{"compound": "Ti3Mo2In", "space_group": "P4/mmm", "method": "linear response in PBEsol", "dimensionless e-ph coupling constant": 0.60}
{"compound": "Re3B2", "space_group": "#164", "method": "linear response in PBEsol", "dimensionless e-ph coupling constant": 0.69}
{"compound": "KCu2As2", "space_group": "I4/mmm", "method": "linear response in PBEsol", "dimensionless e-ph coupling constant": 0.34}
{"compound": "antiperovskite Ti3TlC", "method": "linear response in PBEsol", "dimensionless e-ph coupling constant": 0.31}
{"compound": "Na2PtH3", "space_group": "Immm", "method": "linear response in PBEsol", "dimensionless e-ph coupling constant": 0.33}
{"compound": "CaIrSi3", "space_group": "#107", "method": "linear response in PBEsol", "dimensionless e-ph coupling constant": 0.55, "expt.": "electron–phonon coupling constant 0.56 (noncentrosymmetric tetragonal, CeIrSi3 structure type, single crystal, by McMillan's formula, specific heat with McMillan inversion)"}
{"compound": "NaInSn6", "space_group": "#225", "method": "linear response in PBEsol", "dimensionless e-ph coupling constant": 1.35}
{"compound": "Pd2SbI2", "space_group": "R3m", "method": "linear response in PBEsol", "dimensionless e-ph coupling constant": 0.38}
{"compound": "RhCdSb", "space_group": "#216", "method": "linear response in PBEsol", "dimensionless e-ph coupling constant": 0.70}
{"compound": "LaAgSi2", "space_group": "#63", "method": "linear response in PBEsol", "dimensionless e-ph coupling constant": 0.26}
{"compound": "Zr2BeB3", "space_group": "#25", "method": "linear response in PBEsol", "dimensionless e-ph coupling constant": 0.30}
{"compound": "Ti3Se4S2", "space_group": "P-3m1", "method": "linear response in PBEsol", "dimensionless e-ph coupling constant": 0.39}
{"compound": "WRe2B", "space_group": "Cmcm", "method": "linear response in PBEsol", "dimensionless e-ph coupling constant": 0.46}
{"compound": "Ru2ZrGa", "space_group": "#225", "method": "linear response in PBEsol", "dimensionless e-ph coupling constant": 0.43}
{"compound": "CeRh6Si4", "space_group": "#187", "method": "linear response in PBEsol", "dimensionless e-ph coupling constant": 0.15}
{"compound": "La5Mg", "space_group": "#155", "method": "linear response in PBEsol", "dimensionless e-ph coupling constant": 1.16}
{"compound": "Ni4PdGaAs", "space_group": "P4/mmm", "method": "linear response in PBEsol", "dimensionless e-ph coupling constant": 0.09}
{"compound": "Rh3InPbSe2", "space_group": "R-3m", "method": "linear response in PBEsol", "dimensionless e-ph coupling constant": 0.31}
{"compound": "ScMgIr2", "space_group": "#225", "method": "linear response in PBEsol", "dimensionless e-ph coupling constant": 0.17}
{"compound": "A15 Nb3Sn", "space_group": "#223", "method": "linear response in PBEsol", "dimensionless e-ph coupling constant": 1.66, "expt.": "electron–phonon coupling constant 1.8 (A15)"}
{"compound": "PtCuSb", "space_group": "#216", "method": "linear response in r2SCAN", "dimensionless e-ph coupling constant": 1.29}
{"compound": "BaPtBiAs", "space_group": "#63", "method": "linear response in PBEsol", "dimensionless e-ph coupling constant": 0.56}
{"compound": "HgIn", "space_group": "R-3m", "method": "linear response in r2SCAN", "dimensionless e-ph coupling constant": 1.39}
{"compound": "HfVSi", "space_group": "#129", "method": "linear response in PBEsol", "dimensionless e-ph coupling constant": 0.23}
{"compound": "Zr2Be", "space_group": "I4/mcm", "method": "linear response in PBEsol", "dimensionless e-ph coupling constant": 0.87}
{"compound": "MoH2", "space_group": "#225", "method": "linear response in PBEsol", "dimensionless e-ph coupling constant": 0.86}
{"compound": "Ca3InN", "space_group": "Pm-3m", "method": "linear response in r2SCAN", "dimensionless e-ph coupling constant": 0.30}
{"compound": "TiCu2Zn", "space_group": "Fm-3m", "method": "linear response in r2SCAN", "dimensionless e-ph coupling constant": 0.24}
{"compound": "ZrTiN", "space_group": "#74", "method": "linear response in PBEsol", "dimensionless e-ph coupling constant": 0.26}
{"compound": "PdGaGe", "space_group": "#216", "method": "linear response in PBEsol", "dimensionless e-ph coupling constant": 0.64}
{"compound": "YSnP2", "space_group": "R-3m", "method": "linear response in r2SCAN", "dimensionless e-ph coupling constant": 0.56}
{"compound": "CaZrTcH6", "space_group": "F-43m", "method": "linear response in PBEsol", "dimensionless e-ph coupling constant": 1.00}